Computed values

At the PBEsol+DMFT level, the point defect Ge_V^0 in half-Heusler VCoGe (simulation box of 24 atoms) shows a largest lasting moment of a d shell in the paramagnet of 0.176 μB and a largest instantaneous moment of a d shell of 1.866 μB.
At the LDA level, the point defect F_O (2-fold site) in Al5N3O3 [Pmm2, #25] (1-in-12 replacement) (remark: doubtful: it includes the strain energy of another functional's geometry) shows a substitution energy of 1.61 eV.
At the r2SCAN level, the (010) surface of Zn4SSe3 [Cm] (9.8 Å film) shows a surface energy of 0.44 J/m2.
According to r2SCAN, Na2Li3RuO4 [C2] has a calculated band gap of 1.41 eV.
According to r2SCAN, ordered Ba0.25Sr0.75S [P63/mmc, #194] has a hole mass (harmonic mean over directions) of 0.520 m_e and an energy of mixing from BaS and SrS in the P63/mmc structure of 23.05 meV/atom.
At the GFN1-xTB (tight binding) level, the point defect C_i^0 in Ge6C [R3m, #160] (simulation box of 42 atoms) (remark: doubtful: this method may have relaxed the cell to another structure than the given one) shows a density of states within about 0.4 eV of the Fermi level of 0.194 states/eV per atom.
At the r2SCAN+D3(BJ)+SOC level, the NbIr5Ga4(110) surface [P4/mmm, #123] (8.3 Å thick layer) (remark: doubtful) shows a density of states within about 0.2 eV of the Fermi level of 0.559 states/eV per atom.
According to PBEsol, the point defect Co_Ge in GeSe2 [I-42d, #122] (1-in-10 replacement) (remark: doubtful) has a calculated widest gap near the Fermi level of 0.393 eV. In the lab, undoped GeSe2 (amorphous) shows an optical gap of 2.2 eV (optical absorption).
At the BEEF-vdW level, a neutral In interstitial in MgIn8Bi6 [R-3] (30-atom cell) shows a density of states within about 0.4 eV of the Fermi level of 0.456 states/eV per atom.
According to r2SCAN, Pt substituting for Mn in CuMn2Se4 [I41/amd] (1 in 8) has a lattice constant a of 7.395 Å, a lattice constant c of 10.47 Å, a mean distance from the doped site to its 6 nearest neighbours of 2.529 Å and a change in volume per atom of 0.166 %.
According to TM, Ni7PtAl4 [Pm, #6] has a density of states within about 0.4 eV of the Fermi level of 0.599 states/eV per atom.
At the r2SCAN level, a neutral F interstitial in ScInCrF6 [C2] (27-atom cell) shows a net spin moment of the cell of 11 μB and a largest spin moment on one atom of 3.277 μB.
At the HSE06 level, the Nb(111) surface [Fd-3m, #227] (15.4 Å thick layer) shows a work function of 4.14 eV. When Nb (Im-3m) is measured, the work function is 4.37 eV (single crystal, (111) face, recommended from several methods).
At the DD-r2SCANH level, Li4Ca2MgSi2N6 [C2/m, #12] shows a calculated widest gap near the Fermi level of 5.464 eV and a calculated gap between filled and empty levels of 5.464 eV.
At the r2SCAN level, a thin (001)-oriented layer of Co2Ni (≈10-Å-thick layer, film plane {100} in the underlying cubic frame, outermost Co exchanged for Fe) (remark: doubtful) shows a spin polarisation near the Fermi level of -70.82 %.
According to r2SCAN+rVV10, the point defect Pb_Ge in GeI2 [P63mc, #186] (1-in-8 replacement) has a lattice constant a of 4.267 Å, a lattice constant c of 13.87 Å, a mean distance from the doped site to its 6 nearest neighbours of 3.173 Å and a change in volume per atom of 2.478 %.
At the r2SCAN level, α-KLuW2O8 shows a lattice constant a of 10.64 Å, a lattice constant b of 10.25 Å and a lattice constant c of 7.484 Å. In experiments on it, a = 10.576, b = 10.214, c = 7.487 Å (single crystal, single-crystal X-ray diffraction, on the paper's own axes).
At the SCAN+rVV10 level, the (100) surface of HfZn8 [I4/mmm] (8.3 Å film) (remark: doubtful: it includes the strain energy of another functional's geometry) shows a surface energy of 1.24 J/m2.
According to HSE06, MgLa2Ir4Si3 [C222, #21] has a density of states within about 0.4 eV of the Fermi level of 0.431 states/eV per atom.
At the HSE06 level, the LaPdIn4(110) surface [Cmcm, #63] (4.4 Å thick layer) shows a calculated band gap of 0.00 eV.
According to PBEsol, a thin (110)-oriented layer of Sc3AuAl2 (thickness ≈ 10 Å, In substituted for the outermost Al) has a mean distance to the nearest neighbour of 2.862 Å, a height between the outermost atoms of 8.235 Å and a distance from a replaced site to the nearest atom of the rest of the film of 2.955 Å.
At the BEEF-vdW level, PtSn4 [P4/nbm] (remark: doubtful: it includes the strain energy of another functional's geometry) shows a formation energy of -0.22 eV/atom.
According to PBEsol, the Ti2Zn5Si(100) surface [Pbam, #55] (10.9 Å thick layer) has a work function of 3.58 eV.
At the HSE06 level, MgGaAlSe2Te2 [C2, #5] shows a formation energy of -0.84 eV/atom.